Simulation summary

trigonal elemental selenium (-2.25% uniaxial strain along [11-20]) was studied in revPBE+D3 (remark: without LO-TO splitting), where its highest phonon wavenumber at q = 0 (without LO–TO splitting) equals 212 cm⁻¹. Experiment gives unstrained Se (trigonal, P3121) a highest zone-centre phonon of 237 cm⁻¹ (A1 Raman).

hexagonal lanthanum oxysulphide (+1.2% biaxial strain in the (11-20) plane) was studied in PBEsol, where its atomic volume equals 19.5 Å³ per atom. Measurements on unstrained La2O2S (P-3m1) find a volume of 19.70 Å³/atom (diffraction).

Within PET-OMat-S (machine-learned potential), Ni2CN in P4/mmm is found to have a lowest zone-centre optic mode frequency (negative when imaginary) of -292.9 cm⁻¹.

Within vdW-DF-cx, CdI2-type platinum(IV) selenide is found to have a lowest zone-centre optic mode frequency (negative when imaginary) of 166.9 cm⁻¹.

Within r2SCAN, Mg2GeZnS4 in P4mm (+1.5% shear strain between [100] and [001]) (remark: doubtful: the cells may differ in a second way, such as a distortion that only some of them made, so their differences needn't come from the stated change) is found to have a density of electronic states g(E) within roughly 0.2 eV on either side of the Fermi level of 0.027 states/eV per atom and a strain energy per atom of -1.199 meV atom⁻¹.

Sn2GeSeTe2 in P-3m1 (-0.8% biaxial strain in the (0001) plane) was studied in PBEsol, where its atomic volume equals 27.4 Å³ per atom.

ordered Ba0.5Ca0.5NbO3 in P4/mmm was studied in optB86b-vdW (remark: doubtful: it includes the strain energy of another functional's geometry), where its formation energy from the elements equals -2.95 eV/atom.

Within PBEsol, Fe3CoNi8 in Pmmm (-1.5% biaxial strain in the (100) plane) is found to have a density of electronic states g(E) within roughly 0.4 eV on either side of the Fermi level of 0.839 states/eV per atom, a spin polarisation near the Fermi level of -53.75 %, a largest single-site spin moment (m_max) of 2.787 μ_B, a strain energy per atom of 4.671 meV atom⁻¹ and an avg. in-plane stress (+ = tension) of -4.829 GPa.

Within PBE, K5NaTe3 in P-62m (remark: without LO-TO splitting) is found to have a highest phonon wavenumber at q = 0 (without LO–TO splitting) of 214 cm⁻¹.

Cu4NH in P-43m (on the lattice of Cu4NF) was studied in PBEsol, where its mean nearest-neighbour (NN) spacing equals 1.842 angstrom and its average H-site bond length (4 nearest neighbors) equals 1.828 angstrom.

Within HSE03, ordered Y2Ga0.5Al0.5As3 in P3m1 is found to have a calculated smallest direct gap of 1.031 eV.

Ti3Mo3Al2C4 in P-3m1 (at 8 GPa) was studied in AM05, where its calculated electronic band gap equals 0.00 eV.